Simulation summary

PBE predicts that WMoCo₆ intermetallic [P-6m2, #187] (at 2.5 GPa) has a magnetic moment of 0.12 μB per atom. PBEsol gives AuZn3 [Pm-3m] (on the lattice of AuCu3) an electronic DOS in a window of about ±0.2 eV centered on the Fermi energy of 0.201 states/eV per atom, an arithmetic mean of the Voigt and Reuss shear moduli of 60.31 GPa, a Young's modulus (Voigt–Reuss–Hill average) of 166.2 GPa, a c11 of 278.3 GPa, a c12 of 201.5 GPa and a c44 of 81.63 GPa. PBE+D3(BJ) predicts that As₂Sr₂CaCu₂O₈ [I4/mmm, #139] has a density ρ of 5.123 g/cm³, a mean NN distance of 2.051 Å, a cell length a of 3.714 Å, a c-axis lattice parameter of 29.15 Å and a mean distance between the As site and its first-shell neighbors of 1.730 Å. PET-OMAD-S (machine-learned potential) predicts that potassium hexabromoselenate(IV) (K₂SeBr₆) [Fm-3m, #225] (-0.5% biaxial strain in the (001) plane) has an energy relative to the unstrained structure of 0.107 meV per atom and a mean in-plane stress σ_∥ (positive = tensile) of -0.110 GPa. Experimentally, NaBr (Fm-3m) has a band gap of 7.5 eV (rock-salt, approximate). GW (G0W0@PBE) predicts that rock-salt sodium bromide has a calculated E_g of 6.69 eV. PBEsol predicts that ZrSiS [P4/nmm] (-2.4% biaxial strain in the (001) plane) has a lowest optical phonon frequency at Γ (imaginary shown as negative) of 138.1 cm^-1. Measurements on Sc6FeSb2 (P-62m) find a = 7.587, c = 3.937 Å (diffraction). PBEsol gives scandium iron antimonide (Sc₆FeSb₂) [P-62m, #189] a cell length a of 7.561 Å, a c-axis lattice parameter of 3.840 Å, a density ρ of 4.971 g/cm³, a mean NN distance of 2.799 Å, a shortest Fe–neighbor distance in the first coordination shell of 2.599 Å and a longest Fe bond length in the first coordination shell of 2.599 Å. HSE06@PBE predicts that MgGa2S2Se2 [C2] has a calculated E_g of 3.24 eV.